When the niobium vanadium oxide NbVO₅ (Ama2) (+3.6% biaxial strain in the (001) plane) is calculated with MACE-MPA-0 (machine-learned potential), the mean atomic volume is 21.4 Å^3/atom.
When InPS₂Se₂ (C2) is calculated with DFT-r2SCAN, the mean atomic volume is 27.0 Å^3/atom.
We ran DFT-PBEsol on the hafnium zirconium carbide Hf₂ZrC₂ (R3̄m) and found that its bulk resistivity at room temperature is 19.8 micro-ohm cm.
We ran DFT-r2SCAN on SnGeSiO₆ (P312) (-3% biaxial strain in the (0001) plane) (remark: doubtful: two programs disagree under PBEsol) and found that its energy relative to the unstrained structure is 30.38 meV atom⁻¹.
When Ag2GaAlO4 (Pnnm) is calculated with DFT-PBEsol (remark: doubtful), the average high-frequency dielectric constant is 6.164, the κ_l,avg (300 K) is 21.24 W/m-K, the average lattice thermal conductivity of the isotopically pure crystal at 300 K is 21.56 W/m-K and the long-wavelength index of refraction (isotropic average) is 2.483.
When the gallium thallium fluoride GaTlF₆ (R3̄) is calculated with TPSSh, the calculated E_g^dir is 4.239 eV.
Measurements on unstrained MgTiO3 (R-3) find a highest zone-centre phonon of 714 cm⁻¹ (powder, 293 K, Raman spectroscopy). We ran DFT-r2SCAN on LiNbO3-type MgTiO₃ (-1% biaxial strain in the (10-10) plane) (remark: without LO-TO splitting) and found that its highest Γ-point phonon frequency is 804 cm-1.
We ran DFT (LDA) on MoSnPb intermetallic (Ima2) and found that its mean atomic volume is 20.6 Å^3/atom.
We ran SevenNet-l3i5 (machine-learned potential) on CsRbHfCl4Br2 (I-4m2) and found that its heat of formation is -1.95 eV per atom.
Experiment gives CsC2O2 (C2/m) a = 11.177, b = 7.045, c = 4.742 Å (295 K, X-ray powder diffraction, on the paper's own axes). When CsC₂O₂ (C2/m) is calculated with DFT-r2SCAN, the a-axis lattice constant is 11.12 Å, the unit-cell parameter b is 7.018 Å, the length of lattice vector c is 4.835 Å, the theoretical density is 3.328 g/cm³, the mean nearest-neighbor separation is 1.611 Å and the interaxial angle β in the conventional cell is 92.26 degrees.
When Ni₂Ta₄S₁₁O (Cm) is calculated with DFT-r2SCAN, the calculated E_g is 0.00 eV.
We ran DFT-PBEsol on Ta₂V₃Re intermetallic (R3̄m) and found that its bulk modulus K is 245 GPa.